DFT results

formula & symmetry & system & functional & remark & result & experiment \\
\hline
tetragonal Pb5S2Se2Te & I4mm, No. 107 & I4mm-type order, 20% pairs of dissimilar atoms & PBEsol & - & a-axis length 4.320 Å; c lattice constant 30.65 Å; crystal density 8.045 g cm⁻³; mean distance to the closest neighbouring atom 2.920 Å & - \\
ZrTiSnTe6 & - & atomically thin sheet & PBEsol & - & mean distance to the closest neighbouring atom 2.814 Å; distance between the outermost atomic planes 3.606 Å; a-axis length 3.854 Å; unit-cell parameter b 20.64 Å; average Te-site bond length (3 nearest neighbors) 2.862 Å & - \\
V2WMoS8 & Pmm2 & - & optB88-vdW & - & atomic volume 18 Å3/atom & - \\
rhombohedral Eu2GaAl3 & R-3m, No. 166 & (0001) biaxial strain, ε∥ = -2.25%, ε⊥ = 0 & PBE & - & maximum site-projected spin moment 6.700 Bohr magnetons & - \\
orthorhombic CoAuSn8 & C222, No. 21 & - & PBEsol & - & DOS within ~0.2 eV of EF 0.374 states/eV per atom & - \\
cubic PbSi & F-43m, No. 216 & - & MS2 & - & incompressibility 48 GPa & - \\
tetragonal Na5Cl4Br & I4/mmm, No. 139 & - & PBEsol & - & CBM effective mass 0.37 m₀ & - \\
orthorhombic Ga8PAs6Sb & Pmm2, No. 25 & under biaxial strain of +2% in the (001) plane & PBEsol & - & a-axis length 8.219 Å; unit-cell parameter b 8.222 Å; c lattice constant 5.565 Å; crystal density 5.123 g cm⁻³; mean distance to the closest neighbouring atom 2.454 Å; minimum distance from Ga to its nearest neighbors 2.385 Å & - \\
tetragonal Pb2AlNbO6 & P4/mmm, No. 123 & - & LDA & - & calculated electronic band gap 0.9 eV & - \\
AuSbMo2O8 & P2 & - & LDA & - & atomic volume 12 Å3/atom & - \\
YOBr & - & atomically thin sheet & PBEsol & - & IP 7.2 eV & - \\
rocksalt SrO & - & under uniaxial strain of +1% in the [001] direction & PBEsol & - & atomic volume 17 Å3/atom & unstrained SrO (Fm-3m): volume = 17.19 Å³/atom (298 K, diffraction) \\
trigonal LaTiBiO6 & P312, No. 149 & - & PBEsol+U & - & calculated electronic band gap 1.6 eV & - \\
rhombohedral PtCoPd6 & R-3m, No. 166 & - & WC & - & magnetization M 0.4 μB/atom & - \\
tetragonal GeSc2Te4 & I-4m2, No. 119 & - & PBEsol & - & formation energy from the elements -0.8 eV per atom & - \\
hexagonal HgMgSe2 & P6_3mc, No. 186 & - & RPBE & - & calculated electronic band gap 0.4 eV & - \\
monoclinic Al4SbPAs2 & Pm, No. 6 & under uniaxial strain of +1.5% in the [001] direction & HSE06@PBE & - & calculated minimum vertical band gap 1.293 eV & - \\
tetragonal Ca7Fe4Pb13 & P4/m, No. 83 & - & PBE & - & calculated band gap on the k-point mesh, which may exceed the true gap (0 if below 0.1 eV) 0.00 eV & - \\
tetragonal SnGeC14 & P-4m2, No. 115 & (001) biaxial strain, ε∥ = +1%, ε⊥ = 0 & PBE & without LO-TO splitting & highest Γ-point phonon frequency 1167 cm⁻¹ & - \\
cubic Si2Ni & Fm-3m, No. 225 & - & RPBE & - & atomic volume 14 Å3/atom & volume = 13.17 Å³/atom (diffraction) \\
tetragonal Al2NP & P-4m2, No. 115 & - & PBEsol & - & DOS within ~0.2 eV of EF 0.101 states/eV per atom; shear modulus (VRH average) 58.66 GPa; Hill-averaged Young's modulus 152.1 GPa; elastic tensor component C11 195.3 GPa; elastic tensor component C12 80.47 GPa; elastic tensor component C13 102.8 GPa & - \\
tetragonal VTaO4 & I4_1md, No. 109 & - & r²SCAN & - & a-axis length 6.622 Å; c lattice constant 6.069 Å; crystal density 7.385 g cm⁻³; mean distance to the closest neighbouring atom 1.967 Å & - \\
monoclinic LiCrS2 & C2/m, No. 12 & under biaxial strain of -0.8% in the (001) plane & PBEsol & - & maximum site-projected spin moment 2.638 Bohr magnetons; E_strain 1.060 meV atom⁻¹; ⟨σ∥⟩ (tension positive) -1.319 GPa & unstrained LiCrS2 (phase not stated): ordered moment = 2.26 μB (for Cr, 4.2 K) \\
Pt6AgZn & P4/mmm & +0.5% uniaxial strain along [100] & PBEsol & - & calculated electronic band gap 0.0 eV & - \\
tetragonal Cs2GeSnBr2Cl4 & I4/mmm, No. 139 & - & r²SCAN & - & CBM effective mass 0.12 m₀ & - \\
rutile (TiO2) & - & - & MACE-MPA-0 (machine-learned potential) & - & atomic volume 11 Å3/atom & volume = 10.39 Å³/atom (diffraction) \\
zincblende SiGe & - & under uniaxial strain of +2% in the [111] direction & r²SCAN & without LO-TO splitting & highest Γ-point phonon frequency 411 cm⁻¹ & Si0.5Ge0.5 (diamond-type random alloy, Fd-3m): highest zone-centre phonon = 490 cm⁻¹ (film, 300 K, Raman scattering) \\
cubic Na3Sb & Fm-3m, No. 225 & lattice parameters set to Na3As values & PBEsol & without LO-TO splitting & highest Γ-point phonon frequency 199 cm⁻¹ & - \\
Al2TeSe & R3m & - & PBE+D3(BJ) & - & elastic tensor component C13 9.89 GPa; elastic tensor component C33 34.04 GPa; elastic tensor component C44 9.94 GPa & - \\
tetragonal In2GaP2Sb & I4mm, No. 107 & - & PET-OMat-S (machine-learned potential) & - & formation energy from the elements 0.1 eV per atom & - \\
Lu2Se3 & R-3c & - & r²SCAN & - & CBM effective mass 0.76 m₀ & - \\
trigonal HfSeTe & P3m1, No. 156 & - & PBE+D3(BJ) & - & a-axis length 3.796 Å; c lattice constant 19.13 Å; crystal density 8.036 g cm⁻³; mean distance to the closest neighbouring atom 2.732 Å & - \\